Calculated properties

crystal; space group; system; theory; computed widest gap near the Fermi level [eV]; computed gap between filled and empty levels [eV]; observed
BaMg2P2O8; R-3; -; evGW0@r2SCAN; 8.682; 8.682; -
stannite Cu2HgSnS4; -; germanium-for-tin substitution, 1 out of 4; PBEsol0; 1.321; 1.321; undoped Cu2HgSnS4 (I-42m): band gap = 0.83 eV (powder, UV/Vis/NIR diffuse reflectance)